First-principles data

| Formula | Space group | System | Theory | Cell volume per atom [A^3/atom] | measured |
|---|---|---|---|---|---|
| barium magnesium tungstate (Ba2MgWO6) | P4/mmm | P4/mmm ordering, 33% unlike pairs | r2SCAN meta-GGA | 14 | Ba2MgWO6 (Fm-3m): volume 13.32 Å³/atom (diffraction) |